{"compound": "ordered BaZr₀.₅Ti₀.₅O₃", "space_group": "Fm3̄m, no. 225", "system": "N_O defect, 8.33% N-doped", "method": "PBE", "net spin moment of the cell [μB]": 1, "largest spin moment on one atom [μB]": 0.537}
{"compound": "(112̄0)-oriented norsethite MgBaC₂O₆ surface", "space_group": "R3̄m, no. 166", "system": "t_film = 5.1 Å", "method": "PBE", "electron affinity [eV]": 2.4}
{"compound": "CdSnSeTe", "space_group": "R3m, no. 160", "system": "Ga_Sn defect, 1 of 7 replaced", "method": "PET-OMAD-S (machine-learned potential)", "remark": "doubtful: it includes the strain energy of another functional's geometry", "substitution energy [eV]": 0.4}
{"compound": "Al₃GaSc₂N₆", "space_group": "C2/m, no. 12", "method": "PBE", "computed smallest direct gap [eV]": 1.802}
{"compound": "(110)-oriented B2 AlIr surface", "space_group": "Pm3̄m, no. 221", "system": "t_film = 10.5 Å", "method": "LDA", "work function [eV]": 5.3}
{"compound": "(100)-oriented Sn₈CuAu surface", "space_group": "C222, no. 21", "system": "t_film = 13.3 Å", "method": "r2SCAN", "work function [eV]": 4.3}
{"compound": "MoWN2", "space_group": "P-6m2", "system": "(11-20) surface, 7.1 Å film", "method": "r2SCAN", "mean distance to the nearest neighbour [Å]": 2.112, "distance between the film's outermost nuclei [Å]": 5.604, "shortest distance between two atoms [Å]": 2.063}
{"compound": "ordered MoS₁.₂₅Se₀.₇₅", "space_group": "P3m1, no. 156", "system": "W_Mo defect (site 1 of 4), 1 of 12 replaced", "method": "PBE+D3(BJ)", "lattice constant a [Å]": 3.196, "lattice constant c [Å]": 24.65, "mean distance from the doped site to its 6 nearest neighbours [Å]": 2.463, "change in volume per atom [%]": 0.073}
{"compound": "(001)-oriented orthorhombic BaH₂ surface", "system": "t_film = 11.6 Å", "method": "HSEsol", "computed smallest direct gap [eV]": 3.429}
{"compound": "rocksalt PbTe", "method": "PET-OMat-S (machine-learned potential)", "volume [Å³/atom]": 35, "observed": "volume = 33.61 Å³/atom (298 K, diffraction)"}
{"compound": "(110)-oriented NiCoFe₂ surface", "space_group": "P4/mmm, no. 123", "system": "t_film = 4.1 Å", "method": "PBE", "density of states within about 0.2 eV of the Fermi level [states/eV per atom]": 0.715, "spin polarisation near the Fermi level [%]": -58.37, "largest spin moment on one atom [μB]": 2.954}
{"compound": "(001)-oriented rocksalt SiC surface", "system": "t_film = 16.2 Å", "method": "PBE", "density of states within about 0.2 eV of the Fermi level [states/eV per atom]": 0.218}
{"compound": "Sb2Te3", "space_group": "Pnma", "system": "sheet, 2 layers", "method": "r2SCAN+D3(BJ)", "ionization energy [eV]": 4.7}
{"compound": "InOCl", "space_group": "Pmmn, no. 59", "system": "two-dimensional (2D) nanosheet, 2L", "method": "PBE+D3(BJ)", "computed band gap [eV]": 2.5}
{"compound": "(001)-oriented MoW₂Si₆ surface", "space_group": "C222, no. 21", "system": "t_film = 19.9 Å", "method": "PBE", "mean distance to the nearest neighbour [Å]": 2.528, "distance between the film's outermost nuclei [Å]": 17.81, "shortest distance between two atoms [Å]": 2.441}
{"compound": "(001)-oriented Mo₂WNb₂ surface", "space_group": "C2/m, no. 12", "system": "t_film = 8.2 Å", "method": "revPBE", "remark": "doubtful: it includes the strain energy of another functional's geometry", "surface energy [J/m2]": 2.9}
{"compound": "SnTiW₂S₈", "space_group": "C2/m, no. 12", "method": "PET-OMAD-S (machine-learned potential)", "volume [Å³/atom]": 20}
{"compound": "Ni2AuInBi", "space_group": "P3m1", "system": "neutral Bi-on-Ni antisite (next to 3 Au, 3 Bi, 2 In and 3 Ni), 30-atom cell, from the pure elements", "method": "MACE-MPA-0 (machine-learned potential)", "formation energy [eV]": 1.8}
{"compound": "ordered Na₀.₅Li₀.₅NbO₃", "space_group": "R3, no. 146", "system": "N_O defect (3-fold site), 1 of 24 replaced", "method": "vdW-DF-cx", "net spin moment of the cell [μB]": 1, "largest spin moment on one atom [μB]": 0.647}
{"compound": "(100)-oriented TiGeSi surface", "space_group": "Fdd2, no. 43", "system": "t_film = 4.9 Å", "method": "LDA", "remark": "doubtful: it includes the strain energy of another functional's geometry", "surface energy [J/m2]": 1.5}
{"compound": "Li8Cd4SnPd3", "space_group": "Pm-3m", "method": "LDA", "remark": "doubtful: it includes the strain energy of another functional's geometry", "formation energy [eV/atom]": -0.4}
{"compound": "WTaS₂Se₂", "space_group": "P3m1, no. 156", "system": "neutral v_S defect (next to 3 W), 24-atom supercell, referenced to the pure elements", "method": "PBE+D3(BJ)", "formation energy [eV]": 3.9}
{"compound": "PtTe2", "space_group": "P-3m1", "system": "Bi substituting for Te, 1 in 18", "method": "LDA", "density of states within about 0.4 eV of the Fermi level [states/eV per atom]": 0.368}
{"compound": "Ag₃Al", "space_group": "Pm3̄m, no. 221", "method": "MS2", "remark": "doubtful: it includes the strain energy of another functional's geometry", "energy of mixing from Ag and Al in the Fm-3m structure [meV/atom]": -87.21}